PET-MAD-S 1.6+D3(BJ) (machine-learned potential) predicts that ZrSiC₂ (space group R3m, #160) (remark: doubtful: the cell is unstable against strain in DFT) has an elastic constant C44 of 25.31 GPa, a Poisson's ratio (Hill) of 0.334, a longitudinal wave velocity of the polycrystalline aggregate of 7.282 km/s, a vt (polycrystal) of 3.637 km/s and a Debye temperature (elastic) of 513.3 K. rigid-ion Morse (force field) predicts that LiNbO3-type MgSiO₃ has an elastic constant C44 of 77.34 GPa, a Poisson's ratio (Hill) of 0.305, a longitudinal wave velocity of the polycrystalline aggregate of 9.423 km/s, a vt (polycrystal) of 4.991 km/s and a Debye temperature (elastic) of 801.5 K. Experiment gives MgSiO3 (Pnma) a longitudinal speed of sound of 11.03 km/s (isotropic average of Brillouin elastic constants). Experiment gives MgSiO3 (enstatite, Pbca) a Poisson's ratio of 0.22 and a Debye temperature of 719 K. Experiment gives MgSiO3 (perovskite, Pnma) a transverse speed of sound of 6.69 km/s (298 K, isotropic average). Stillinger-Weber (force field) gives ordered ZnS₀.₂Te₀.₈ (space group R3m, #160) an elastic constant C44 of 23.16 GPa, a Poisson's ratio (Hill) of 0.329, a longitudinal wave velocity of the polycrystalline aggregate of 4.394 km/s, a vt (polycrystal) of 2.218 km/s and a Debye temperature (elastic) of 248.2 K. optB88-vdW predicts that ordered GeS₀.₅Se₀.₅ (space group R3̄m, #166) has an elastic constant C44 of 59.30 GPa, a Poisson's ratio (Hill) of 0.201, a longitudinal wave velocity of the polycrystalline aggregate of 4.907 km/s, a vt (polycrystal) of 3.002 km/s and a Debye temperature (elastic) of 350.3 K.